NbSnBi (space group Cc) by PET-OMat-S (machine-learned potential) -> volume per atom 23.9 A^3/atom
R-phase bismuth ferrite, +1% (0001) biaxial strain by PBE -> lattice parameter a 5.675 Å, lattice constant c 13.92 Å, ρ 8.028 g/cm3, mean nearest-neighbour distance 2.029 Å, min. O–1NN distance 1.961 Å, d_max from O to its first coordination shell 2.516 Å; vs experiment: unstrained BiFeO3 (R3c): density 8.4 g/cm³; unstrained BiFeO3 (rhombohedrally distorted perovskite, R3c): a = 3.965 Å (300 K)
MnGa4 (space group Im-3m) by PBE -> maximum spin magnetic moment on a single atom 1.214 Bohr magnetons; vs experiment: ordered moment 0.8 μB (cubic PtHg4 type, for Mn, 1.5 K, neutron powder diffraction)
NbMoS4 (space group Cm) by rVV10 -> theoretical bandgap 0.00 eV
TaNb3Sb4 (space group Pmm2) by PBE -> formation energy -0.12 eV atom⁻¹
Ga2AlPAs2 (space group Cm), -1% biaxial strain in the (001) plane by PBEsol -> volume per atom 21.6 A^3/atom
Ru2Ni2GeSi (space group P-6m2) by PET-OMat-S (machine-learned potential) -> formation energy -0.26 eV atom⁻¹
AlSc4N5 (space group R-3m) by PBEsol -> formation energy -1.92 eV atom⁻¹